Mn3Ni3Al2 [R3m] by DFT (r2SCAN) → atomic volume 12.4 Å3/atom
TiTa$_5$Re$_{10}$N$_{24}$ [#2] by DFT (r2SCAN) → atomic volume 11.0 Å3/atom
T12-elemental silicon by DFT (r2SCAN) → atomic volume 20.8 Å3/atom [observed: Si (Fd-3m): volume = 20.02 Å³/atom (diffraction)]
vanadium antimonate (VSbO$_4$) [#141] by DFT (r2SCAN) → atomic volume 13.5 Å3/atom
AgAsSe$_2$ [#15] by r2SCAN+rVV10 → atomic volume 23.6 Å3/atom [observed: AgAsSe2 (R-3m): volume = 22.54 Å³/atom (diffraction)]
Ba2As2O7 [P-1] by hybrid DFT (HSE06) → atomic volume 17.0 Å3/atom
Na$_2$ReN$_3$ [#36] by DFT (r2SCAN) → atomic volume 15.9 Å3/atom
Cd$_3$Te$_2$S [#156] by DFT (r2SCAN) → atomic volume 31.8 Å3/atom